DFT results

rVV10 gives SnPS₃ (space group #148) (under uniaxial strain of -2% in the [112̄0] direction) a volume of 25 A^3/atom. Measurements on unstrained SnPS3 (P21/c) find a volume of 22.66 Å³/atom (diffraction).